First-principles data

AM05 predicts that BaP (space group Immm) has an average volume per atom of 34 Å^3/atom. MACE-MPA-0+D3(BJ) (machine-learned potential) gives ordered AlSBr₀.₅I₀.₅ (space group Pmm2) a lowest zone-center optical phonon frequency (negative if imaginary) of 62.43 cm-1. DFT-PBEsol gives β-cristobalite-type GeO2 (space group I-42d) (+1.2% uniaxial strain along [001]) an average volume per atom of 16 Å^3/atom. When unstrained GeO2 (P42/mnm) is measured, the volume is 9.20 Å³/atom (diffraction). DFT-r2SCAN gives MgCu₂O₄ (space group Pmna) (remark: doubtful: two programs disagree under PBEsol) a hole effective mass mh* harmonically averaged over directions of 1.586 m₀. N12 predicts that SrAuZn₂Sn (space group Imm2) has an average volume per atom of 22 Å^3/atom. DD-RSH-CAM predicts that lanthanum tantalate (LaTaO₄) (space group I4₁/amd) has a calculated minimum direct band gap of 7.771 eV. DFT-HSE06 predicts that BeZn4S4Te (space group R3m) (-3.6% uniaxial strain along [11-20], other dimensions held) has a lowest zone-center optical phonon frequency (negative if imaginary) of 36.08 cm-1. DFT-r2SCAN predicts that CsCdTlF₄ (space group I4mm) (cell parameters taken from CsMgTlF₄) has an average ε∞ of 2.955, a directionally averaged long-wavelength refractive index of 1.719 and a birefringence Δn (ne − no) of -0.024. DFT-HSE06 predicts that B2 TiAl (space group Pm-3m) has a DOS near EF (about ±0.2 eV) of 0.503 states/eV per atom and an average Fermi velocity of 5.844 10⁵ m/s. DFT-HSE06 predicts that RbNaTe (space group P4/nmm) has an average volume per atom of 38 Å^3/atom. HISS gives wurtzite CdO (space group P63mc) a lowest zone-center optical phonon frequency (negative if imaginary) of 66.02 cm-1. DFT (LDA) predicts that ordered ZnS₀.₂₅Se₀.₇₅ (space group I4̄2m) (uniaxial strain ∥ [001]: -1%) has an average volume per atom of 21 Å^3/atom.